Formula, Symmetry, Case, Functional, Remark, Result, observed
A15-type V3Ge, -, "uniaxially strained by +2.4% along [110], zero transverse strain", WC, -, calculated energy band gap 0.00 eV, "unstrained V3Ge (Pm-3n): band gap 0 eV (a metal, no gap)"
V3MoSe2Te6, "P3m1, No. 156", fixed W3MoSe2Te6 cell, r2SCAN+rVV10, -, density of states within about 0.4 eV of the Fermi energy 0.365 states/eV per atom; spin polarisation of the electronic states near the Fermi level 9.96 %; highest spin moment of any atom 1.262 μ_B, -
TiNbZn6, "P4/mmm, No. 123", -, DFT-PBEsol, -, bulk modulus K 127 GPa, -
Ag2CuAl, Imm2, on the lattice of Ag2CuIn, DFT (r2SCAN), -, mean NN distance 2.818 Å; average distance from the Al site to its 12 nearest neighbors 2.881 Å, -
WTaGe2Si2, "Amm2, No. 38", -, DFT-PBEsol, -, bulk modulus K 194 GPa, -
Ni8AgAu, "P2/m, No. 10", -, hybrid DFT (HSE06), doubtful: the cell isn't fully relaxed, formation energy per atom 0.01 eV/atom, -
ferroelectric orthorhombic hafnium dioxide, -, -4.5% [001] uniaxial strain, DFT (r2SCAN), -, lowest zone-centre optic mode frequency (negative when imaginary) 131.4 cm^-1; average lattice thermal conductivity at 300 K 13.66 W/mK; Tr(κL)/3 at 300 K with zero isotopic mass variance 13.71 W/mK, unstrained HfO2 (phase not stated): thermal conductivity 1.1 W/(m K) (298 K)
HfSnSe2Te2, "C2/m, No. 12", -, PET-MAD-S 1.6 (machine-learned potential), doubtful: it relaxed to a cell whose proportions differ from the given one's by over 8%, formation energy per atom -0.76 eV/atom, -
Ti2AuC, "R3m, No. 160", -, PET-OMAD-S (machine-learned potential), -, shear modulus (VRH average) 59.67 GPa; polycrystalline Young's modulus (Hill) 159.1 GPa; elastic tensor component C11 243.5 GPa; elastic tensor component C12 108.1 GPa; elastic tensor component C13 115.2 GPa; elastic tensor component C33 265.3 GPa, -
Zr2MoSi6, "C222, No. 21", -, DFT (r2SCAN), -, ρ(300 K) 22.1 micro-ohm cm, -
KNaLiVTe4, I-4, -, r2SCANh, -, mean atomic volume 34.4 Å^3/atom, -
RbKNaAs, "P63mc, No. 186", -, DFT (r2SCAN), -, conduction-band effective mass 0.14 m_e, -
BaCu3O4, Cmmm, "+4.5% uniaxial strain along [001], other dimensions held", DFT (r2SCAN), -, highest spin moment of any atom 0.566 μ_B; longitudinal stress in uniaxial tension (+) or compression (−) 2.884 GPa, -
Li2CaMgBr5Cl, P1, -, optB88-vdW, -, conduction-band effective mass 0.36 m_e, -
Nb2VMn3, "P4/mmm, No. 123", -, MACE-MPA-0 (machine-learned potential), -, mean atomic volume 13.7 Å^3/atom, -
V3Al, "Pm-3n, No. 223", +0.75% [110] uniaxial strain, DFT (LDA), -, calculated energy band gap 0.00 eV, "unstrained V3Al (A15, Pm-3n): band gap 0 eV (a metal, no gap)"
TiV2RuN2, Imm2, -, hybrid DFT (HSE06), -, mean atomic volume 10.6 Å^3/atom, -
NbPtGa, "F-43m, No. 216", -, SCAN, doubtful, harmonic average of the effective mass of holes over crystal directions 0.360 m_e, -
RuPt4, "I4/m, No. 87", -, RPA@r2SCAN, -, formation energy per atom -0.02 eV/atom, -
ZrSiNbN3, "P3m1, No. 156", -, DFT (r2SCAN), without LO-TO splitting, highest Γ-point phonon frequency 731 cm^-1, -
Hg4S2SeTe, "Cm, No. 8", -, DFT (r2SCAN), -, density of states within about 0.2 eV of the Fermi energy 0.054 states/eV per atom, -
TiCr2SiC4, "P3m1, No. 156", -, hybrid DFT (HSE06), -, mean atomic volume 10.7 Å^3/atom, -
SnGeSi6, "Amm2, No. 38", -, GFN1-xTB (tight binding), -, calculated energy band gap 0.00 eV, -
Sn2SeTe, R-3m, -, PET-OMAD-S (machine-learned potential), -, formation energy per atom -0.37 eV/atom, -
Sr2Bi2O2Se3, C2/m, -, DFT-PBEsol, -, mean atomic volume 24.0 Å^3/atom, "Sr2Bi2O2Se3 (P21/c): volume 24.33 Å³/atom (295 K, diffraction)"
Mo3WN2, "Pmm2, No. 25", -, DFT-PBEsol, -, density of states within about 0.4 eV of the Fermi energy 0.412 states/eV per atom; frequency of the highest optical mode at Γ in the computed cell 594.3 cm^-1; ΔH_mix relative to Mo2N (Pmmn) and W2N (Pmmn) -11.27 meV/atom, -
KAlSi, "P63/mmc, No. 194", -, rMGGAC, -, harmonic average of the effective mass of holes over crystal directions 0.303 m_e, -
CsRbCdZn2O4, "Cm, No. 8", -, hybrid DFT (HSE06), -, mean atomic volume 17.1 Å^3/atom, -
BaMnSb, "P4/nmm, No. 129", -, SevenNet-0 (machine-learned potential), not the ground state, elastic tensor component C44 13.53 GPa; Poisson's ratio (Voigt–Reuss–Hill average) 0.309; polycrystalline P-wave velocity 3.081 km s⁻¹; polycrystalline transverse sound velocity 1.620 km s⁻¹; θD^el 172.6 K, -
ReRh2, "Cmcm, No. 63", pressure: 2.5 GPa, r2SCAN+SOC, -, mean atomic volume 13.8 Å^3/atom, -
Mg2Cd4SeSTe4, Cm, -, hybrid DFT (HSE06), -, frequency of the highest optical mode at Γ in the computed cell 266.6 cm^-1; ΔH_mix relative to MgCd2STe2 (P3m1) and MgCd2SeTe2 (P3m1) -0.737 meV/atom, -
TiMoCN, "Pmm2, No. 25", -, r2SCAN+SOC, -, mean atomic volume 10.2 Å^3/atom, -